Calculated properties

| compound | symmetry | case | experimental value | theory | result |
|---|---|---|---|---|---|
| PbS | P63/mmc | - | PbS (rock salt, Fm-3m): density 7.6 g/cm³ (300 K) | PBEsol | density 7.630 g/cm^3; ⟨d<sub>NN</sub>⟩ 2.969 angstrom; a-axis lattice constant 4.066 angstrom; length of lattice vector c 7.273 angstrom; shortest distance between lead and a neighbouring atom 2.969 angstrom |
| rhombohedral Al<sub>4</sub>P<sub>3</sub>As | R3m | - | - | PBEsol | density 2.718 g/cm^3; ⟨d<sub>NN</sub>⟩ 2.378 angstrom; a-axis lattice constant 3.905 angstrom; length of lattice vector c 38.27 angstrom; avg. NN distance at the Al site (4 neighbors) 2.392 angstrom |
| cubic Pb (elemental lead) | Im-3m | - | Pb (fcc, Fm-3m): density 11.36 g/cm³ | PBEsol | density 11.55 g/cm^3; ⟨d<sub>NN</sub>⟩ 3.383 angstrom; a-axis lattice constant 3.906 angstrom; shortest distance between lead and a neighbouring atom 3.383 angstrom |
| hexagonal WP (tungsten monophosphide) | P6<sub>3</sub>/mmc | - | WP (MnP type, Pnma): density 12.06 g/cm³ (direct density measurement) | PBEsol | density 12.53 g/cm^3; ⟨d<sub>NN</sub>⟩ 2.448 angstrom; a-axis lattice constant 3.195 angstrom; length of lattice vector c 6.437 angstrom; avg. NN distance at the W site (6 neighbors) 2.448 angstrom |
| ceria (CeO2) | Fm-3m | -2% biaxial strain in the (001) plane | unstrained CeO2 (Fm-3m): density 7.22 g/cm³ | r2SCAN | density 7.324 g/cm^3; ⟨d<sub>NN</sub>⟩ 2.332 angstrom; shortest O–neighbor distance in the first coordination shell 2.332 angstrom; largest O–ligand distance in the first coordination shell 2.332 angstrom; strain component in the direction normal to (001) 1.234 % |
| rock-salt lanthanum monoantimonide | - | (001) in-plane biaxial strain of -2% | - | PBEsol | density 6.684 g/cm^3; ⟨d<sub>NN</sub>⟩ 3.162 angstrom; shortest La–neighbor distance in the first coordination shell 3.162 angstrom; largest La–ligand distance in the first coordination shell 3.239 angstrom; strain component in the direction normal to (001) 0.390 % |
| trigonal MoSi<sub>3</sub>C<sub>4</sub> | P3m1 | - | - | PBEsol | density 4.340 g/cm^3; ⟨d<sub>NN</sub>⟩ 1.901 angstrom; a-axis lattice constant 3.088 angstrom; length of lattice vector c 10.58 angstrom; avg. NN distance at the Mo site (4 neighbors) 2.032 angstrom |
| tetragonal CaGe<sub>2</sub> (calcium digermanide) | I4/mmm | - | - | r2SCAN | density 4.087 g/cm^3; ⟨d<sub>NN</sub>⟩ 2.523 angstrom; a-axis lattice constant 4.291 angstrom; length of lattice vector c 8.180 angstrom; mean first-shell distance at the Ge site 2.320 angstrom |
| tetragonal GaIn<sub>2</sub>P<sub>3</sub> | I-4m2 | - | - | PBEsol | density 4.612 g/cm^3; ⟨d<sub>NN</sub>⟩ 2.460 angstrom; a-axis lattice constant 4.046 angstrom; length of lattice vector c 17.26 angstrom; avg. NN distance at the In site (4 neighbors) 2.528 angstrom |
| β-gallium mononitride | - | - | density 6.095 g/cm³ (zincblende), a = 4.52 Å (3C, 298 K) | PBEsol | density 6.117 g/cm^3; ⟨d<sub>NN</sub>⟩ 1.947 angstrom; a-axis lattice constant 4.497 angstrom; avg. NN distance at the N site (4 neighbors) 1.947 angstrom |
| rock-salt lead monoselenide | - | - | density 8.1 g/cm³ (300 K), a = 6.124 Å (halite, 298 K) | PBEsol | density 8.384 g/cm^3; ⟨d<sub>NN</sub>⟩ 3.049 angstrom; a-axis lattice constant 6.098 angstrom; avg. NN distance at the Pb site (6 neighbors) 3.049 angstrom |
| zinc-blende boron monophosphide | - | - | density 2.97 g/cm³ (cubic, theoretical density), a = 4.538 Å | PBEsol | density 3.003 g/cm^3; ⟨d<sub>NN</sub>⟩ 1.958 angstrom; a-axis lattice constant 4.521 angstrom; avg. NN distance at the P site (4 neighbors) 1.958 angstrom |
| rhombohedral AgHF<sub>2</sub> (silver hydrogen difluoride) | R-3m | - | - | PBEsol | density 4.412 g/cm^3; ⟨d<sub>NN</sub>⟩ 1.470 angstrom; a-axis lattice constant 3.692 angstrom; avg. NN distance at the Ag site (6 neighbors) 2.444 angstrom |
| KNa3H4 | Pm-3m | - | - | PBEsol | density 1.440 g/cm^3; ⟨d<sub>NN</sub>⟩ 2.528 angstrom; a-axis lattice constant 5.056 angstrom; mean interatomic distance between sodium and its 6 nearest neighbouring atoms 2.528 angstrom; mean interatomic distance between potassium and its 6 nearest neighbouring atoms 2.528 angstrom |
| cubic In<sub>4</sub>P<sub>3</sub>Bi | P-43m | - | - | PBEsol | density 5.605 g/cm^3; ⟨d<sub>NN</sub>⟩ 2.613 angstrom; a-axis lattice constant 6.087 angstrom; avg. NN distance at the Bi site (4 neighbors) 2.793 angstrom |
| tetragonal Ti<sub>2</sub>NbCN<sub>2</sub> | I4/mmm | - | - | PBEsol | density 6.371 g/cm^3; ⟨d<sub>NN</sub>⟩ 2.112 angstrom; a-axis lattice constant 3.046 angstrom; length of lattice vector c 12.85 angstrom; avg. NN distance at the Nb site (6 neighbors) 2.166 angstrom |
| tetragonal Na<sub>2</sub>HgO<sub>2</sub> | I4/mmm | - | a = 3.42 Å | PBEsol | density 5.995 g/cm^3; ⟨d<sub>NN</sub>⟩ 2.127 angstrom; a-axis lattice constant 3.400 angstrom; length of lattice vector c 13.35 angstrom; avg. NN distance at the Na site (5 neighbors) 2.412 angstrom |
| tetragonal Mo<sub>2</sub>ZrTiN<sub>4</sub> | P4mm | - | - | r2SCAN | density 7.695 g/cm^3; ⟨d<sub>NN</sub>⟩ 2.166 angstrom; a-axis lattice constant 3.050 angstrom; length of lattice vector c 8.976 angstrom; avg. NN distance at the Mo site (6 neighbors) 2.191 angstrom |
| icosahedral boron arsenide (B<sub>6</sub>As) | - | - | density 3.58 g/cm³ (rhombohedral), a = 6.135, c = 11.894 Å (rhombohedral, alpha-boron related, hexagonal setting, powder X-ray diffraction) | PBEsol | density 3.610 g/cm^3; ⟨d<sub>NN</sub>⟩ 1.782 angstrom; a-axis lattice constant 6.131 angstrom; length of lattice vector c 11.85 angstrom; avg. NN distance at the As site (3 neighbors) 1.996 angstrom |
| cubic CoNi<sub>3</sub>Al<sub>4</sub> | Im-3m | - | - | PBEsol | density 6.119 g/cm^3; ⟨d<sub>NN</sub>⟩ 2.472 angstrom; a-axis lattice constant 5.709 angstrom; mean interatomic distance between nickel and its 8 nearest neighbouring atoms 2.472 angstrom; mean interatomic distance between cobalt and its 8 nearest neighbouring atoms 2.472 angstrom |
| trigonal TiMoN | P3m1 | - | - | PBEsol | density 7.312 g/cm^3; ⟨d<sub>NN</sub>⟩ 2.065 angstrom; a-axis lattice constant 2.992 angstrom; length of lattice vector c 4.622 angstrom; avg. NN distance at the Mo site (3 neighbors) 2.096 angstrom |
| alpha-nickel sulphide | P6<sub>3</sub>/mmc | - | density 5.5 g/cm³ (NiAs type), a = 9.62 Å (β, hexagonal) | PBEsol | density 5.914 g/cm^3; ⟨d<sub>NN</sub>⟩ 2.340 angstrom; a-axis lattice constant 3.405 angstrom; length of lattice vector c 5.077 angstrom; avg. NN distance at the S site (6 neighbors) 2.340 angstrom |
| tetragonal Li<sub>2</sub>GeN<sub>2</sub> | I4/mmm | - | - | PBEsol | density 2.650 g/cm^3; ⟨d<sub>NN</sub>⟩ 1.841 angstrom; a-axis lattice constant 3.723 angstrom; length of lattice vector c 10.36 angstrom; avg. NN distance at the Ge site (2 neighbors) 1.690 angstrom |
| CrB-type yttrium monosilicide | Cmcm | - | density 4.5 g/cm³ (Bf), a = 4.251, b = 10.526, c = 3.826 Å (on the paper's own axes) | PBEsol | density 4.611 g/cm^3; ⟨d<sub>NN</sub>⟩ 2.704 angstrom; a-axis lattice constant 4.236 angstrom; b-axis length 10.46 angstrom; length of lattice vector c 3.804 angstrom; avg. NN distance at the Y site (15 neighbors) 3.339 angstrom |
| Ta | Im-3m | - | density 16.6 g/cm³ (bulk), a = 3.3 Å (bcc, bulk) | PBEsol | density 17.04 g/cm^3; ⟨d<sub>NN</sub>⟩ 2.840 angstrom; a-axis lattice constant 3.279 angstrom; avg. NN distance at the Ta site (8 neighbors) 2.840 angstrom |
| K3AgCl4 | Pm-3m | - | - | PBEsol | density 2.790 g/cm^3; ⟨d<sub>NN</sub>⟩ 3.011 angstrom; a-axis lattice constant 6.022 angstrom; mean interatomic distance between silver and its 6 nearest neighbouring atoms 3.011 angstrom; mean interatomic distance between potassium and its 6 nearest neighbouring atoms 3.011 angstrom |
| Ru4AlSi3 | Im-3m | - | - | PBEsol | density 8.619 g/cm^3; ⟨d<sub>NN</sub>⟩ 2.527 angstrom; a-axis lattice constant 5.835 angstrom; mean interatomic distance between aluminum and its 8 nearest neighbouring atoms 2.527 angstrom; mean interatomic distance between silicon and its 8 nearest neighbouring atoms 2.527 angstrom |
| cubic PtRuAgAl | F-43m | - | - | PBEsol | density 12.26 g/cm^3; ⟨d<sub>NN</sub>⟩ 2.667 angstrom; a-axis lattice constant 6.158 angstrom; avg. NN distance at the Pt site (12 neighbors) 2.804 angstrom |
| rhombohedral WGeC<sub>2</sub> | R3m | - | - | r2SCAN | density 9.309 g/cm^3; ⟨d<sub>NN</sub>⟩ 1.992 angstrom; a-axis lattice constant 3.180 angstrom; length of lattice vector c 17.14 angstrom; avg. NN distance at the Ge site (4 neighbors) 1.981 angstrom |
| tetragonal Pt<sub>5</sub>GaP | P4/mmm | - | a = 3.897, c = 6.651 Å (tetragonal) | PBEsol | density 17.16 g/cm^3; ⟨d<sub>NN</sub>⟩ 2.518 angstrom; a-axis lattice constant 3.899 angstrom; length of lattice vector c 6.848 angstrom; avg. NN distance at the Ga site (12 neighbors) 2.775 angstrom |
| hexagonal AgIn<sub>3</sub> | P-6m2 | - | - | PBEsol | density 8.270 g/cm^3; ⟨d<sub>NN</sub>⟩ 3.020 angstrom; a-axis lattice constant 3.218 angstrom; length of lattice vector c 10.12 angstrom; avg. NN distance at the In site (12 neighbors) 3.212 angstrom |
| Li8I7Cl | Fm-3m | - | - | r2SCAN | density 3.943 g/cm^3; ⟨d<sub>NN</sub>⟩ 2.909 angstrom; a-axis lattice constant 11.82 angstrom; mean interatomic distance between chlorine and its 6 nearest neighbouring atoms 2.835 angstrom; mean interatomic distance between iodine and its 6 nearest neighbouring atoms 2.972 angstrom |